Crystal, Space group, System, experimental value, Method, Result
Zn5SeTe4, "Cm, monoclinic", -, -, evGW0@r2SCAN, computed smallest valence-to-conduction band gap at the same k-point 2.446 eV
WRh2Al, "P4/mmm, tetragonal", -2% biaxial strain parallel to (100), -, LDA, cell volume per atom 13.2 Å³/atom
MgHf3Ir2NiIn2, "Amm2, orthorhombic", -, -, HSE06, cell volume per atom 17.9 Å³/atom
Cu2HgSnSeTe3, "Cm, monoclinic", -, -, r²SCAN, cell volume per atom 28.8 Å³/atom
BaSrSTe, "R3m, rhombohedral", -, -, r²SCAN, C13 27.35 GPa; C33 63.70 GPa; C44 31.14 GPa; Poisson's ratio ν_H in the Hill approximation 0.248; v_L (polycrystal) 3.944 km s⁻¹; v_t (polycrystal) 2.282 km s⁻¹
Y2S3, "P-3m1, trigonal", -, "Y2S3 (P21/m): volume 23.57 Å³/atom (293 K, diffraction)", SevenNet-0 (machine-learned potential), cell volume per atom 23.5 Å³/atom
VSn4S10, "P-3m1, trigonal", -, -, rev-vdW-DF2, computed bandgap 0.00 eV
LaZn2In, "Cmcm, orthorhombic", -, -, PET-OMat-S (machine-learned potential), ΔE_f -0.44 eV per atom